Calculated properties

α-quartz germania by LDA → theoretical widest gap near the Fermi level 3.088 eV, theoretical gap between filled and empty levels 3.088 eV; vs observed: band gap = 6.6 eV (hexagonal, quartz type)
Ba3InSe4Br (space group Fmmm), Br-site I (I_Br), 1-in-4 replacement by HSE06 → theoretical widest gap near the Fermi level 3.128 eV, theoretical gap between filled and empty levels 3.128 eV
Bi5SbS4Te5 (space group P3m1) by HSE06+D3(BJ) → theoretical widest gap near the Fermi level 0.462 eV, theoretical gap between filled and empty levels 0.462 eV
PtTeCl2 (space group P21/m) by DD-RSH-CAM → theoretical widest gap near the Fermi level 2.355 eV, theoretical gap between filled and empty levels 2.355 eV
In2SSe2 (space group I41md), In-site Ti (Ti_In), 1-in-12 replacement by PBEsol → theoretical widest gap near the Fermi level 0.992 eV, theoretical gap between filled and empty levels 0.000 eV
Mg2MoInO6 (space group R3), Mg-site Ca (Ca_Mg) (site 1 of 2), 1-in-8 replacement by PBE0-1/3 (remark: doubtful: the run may have ended in a false, metastable or unconverged electronic or spin state) → theoretical widest gap near the Fermi level 1.885 eV, theoretical gap between filled and empty levels 0.000 eV
TlGeSbBr6 (space group P312), neutral native Br interstitial (Br_i), cell size N_atoms = 27 by HSE06 → theoretical widest gap near the Fermi level 2.866 eV, theoretical gap between filled and empty levels 0.000 eV
SrP2 (space group P21/c), Sn substituting for P (site 1 of 3), 1 in 24 by r2SCAN → theoretical widest gap near the Fermi level 0.697 eV, theoretical gap between filled and empty levels 0.000 eV; vs observed: undoped SrP2 (P21/c): band gap = 1.3 eV (UV-vis spectroscopy)
Th2S2SeH2, Th-site Ce (Ce_Th) in a sheet, dopant: Ce, 12.5% by HISS → theoretical widest gap near the Fermi level 2.653 eV, theoretical gap between filled and empty levels 2.653 eV
CaZn2P2 (space group P-3m1) by PBEsol → theoretical widest gap near the Fermi level 0.720 eV, theoretical gap between filled and empty levels 0.720 eV
Ag6TaNbTe8 (space group P-4m2), Ag-site Mn (Mn_Ag) (site 1 of 3), 1-in-12 replacement by DSH (remark: doubtful) → theoretical widest gap near the Fermi level 0.765 eV, theoretical gap between filled and empty levels 0.765 eV
Sn6SiO8 (space group I-4m2), Sn-site Cd (Cd_Sn), 1-in-12 replacement by ωB97X → theoretical widest gap near the Fermi level 6.043 eV, theoretical gap between filled and empty levels 6.043 eV
CrPO5 (space group Cc), Cr-site Mo (Mo_Cr), 1-in-4 replacement by HSE06 → theoretical widest gap near the Fermi level 2.181 eV, theoretical gap between filled and empty levels 2.181 eV, net spin moment of the cell 4 μB, largest spin moment on one atom 1.666 μB
CaRuO4 (space group I41/amd) by HSEsol → theoretical widest gap near the Fermi level 2.354 eV, theoretical gap between filled and empty levels 2.354 eV, largest spin moment on one atom 0.911 μB
MgAl2Se4 (space group I-42m), Se-site Sb (Sb_Se), 1-in-20 replacement by PBE0 → theoretical widest gap near the Fermi level 2.052 eV, theoretical gap between filled and empty levels 2.052 eV, net spin moment of the cell 1 μB, largest spin moment on one atom 0.351 μB
Al5NP4 (space group I-4), neutral P on the Al site (P_Al) (next to 4 P), cell size N_atoms = 30 by PBEsol → theoretical widest gap near the Fermi level 1.299 eV, theoretical gap between filled and empty levels 0.000 eV
Ga4Se3S (space group Pmn21) by DD-PBE0 → theoretical widest gap near the Fermi level 1.994 eV, theoretical gap between filled and empty levels 1.994 eV
MgZn6Se5Te2 (space group R3m), neutral Se vacancy (site 4 of 5), 42-atom cell by OFR2 → theoretical widest gap near the Fermi level 0.690 eV, theoretical gap between filled and empty levels 0.690 eV
Ga2SnI6 (space group R3) by rVV10 → theoretical widest gap near the Fermi level 1.607 eV, theoretical gap between filled and empty levels 1.607 eV
MnWO4 (space group Cmcm), neutral W vacancy, 36-atom cell by HSE06 (remark: not the ground state; doubtful) → theoretical widest gap near the Fermi level 1.638 eV, theoretical gap between filled and empty levels 1.638 eV, net spin moment of the cell 26 μB, largest spin moment on one atom 4.394 μB
Li4TeO5 (space group P-1), O-site N (N_O) (site 5 of 5), 1-in-20 replacement by r2SCAN → theoretical widest gap near the Fermi level 1.647 eV, theoretical gap between filled and empty levels 1.647 eV
RbLiMoO4 (space group Cc), Na substituting for Li, 1 in 4 by HISS → theoretical widest gap near the Fermi level 7.164 eV, theoretical gap between filled and empty levels 7.164 eV
VPO4F (space group P-1), neutral P vacancy (Vac_P), cell size N_atoms = 28 by PBE0-1/3 (remark: doubtful) → theoretical widest gap near the Fermi level 3.116 eV
CsICl6 (space group R-3m) by DD-RSH-CAM → theoretical widest gap near the Fermi level 3.893 eV, theoretical gap between filled and empty levels 3.893 eV